Calculated properties

Crystal  Space group  System  Theory  Result  expt.
VMoSe₂Te₂  -  freestanding sheet  GGA-PBE  DOS near EF (about ±0.2 eV) 0.532 states/eV per atom; spin polarization near the Fermi level -39.31 %; maximum atom-resolved spin moment 0.763 μB  -
hexagonal LuAuGe  P6₃mc  -  GGA-PBE  lattice parameter a 4.448 Å; unit-cell parameter c 7.170 Å; ρ 12.02 g/cm^3; mean NN distance 2.751 Å  a = 4.377, c = 7.117 Å (single crystal, 295 K, single-crystal X-ray diffraction)
trigonal PbTiCO  P3m1  -  optB88-vdW  volume 16.8 Å³/atom  -
trigonal GaAl₄BN₆  P3m1  -  PET-OMat-S (machine-learned potential)  shear modulus (VRH average) 72.42 GPa; modulus of elasticity (Hill average) 193.8 GPa; elastic stiffness coefficient c11 286.9 GPa; elastic stiffness coefficient c12 203.3 GPa; elastic stiffness coefficient c13 99.59 GPa; elastic stiffness coefficient c33 421.7 GPa  -
orthorhombic Fe₃NiB₂  Cmcm  +2% biaxial strain in the (001) plane, other dimensions held  DFT-LDA  DOS near EF (about ±0.4 eV) 0.700 states/eV per atom; spin polarization near the Fermi level -28.27 %; maximum atom-resolved spin moment 2.322 μB  -
rhombohedral CSi₇  R3  -  GGA-PBE  frequency of the lowest Γ-point optical mode (negative values denote imaginary frequencies) 151.3 cm⁻¹  -
MoSSe  -  freestanding sheet  HSE  electron work function 4.51 eV  -
orthorhombic VNbO₄  Pbcn  -  SevenNet-0 (machine-learned potential)  frequency of the lowest Γ-point optical mode (negative values denote imaginary frequencies) -81.32 cm⁻¹  -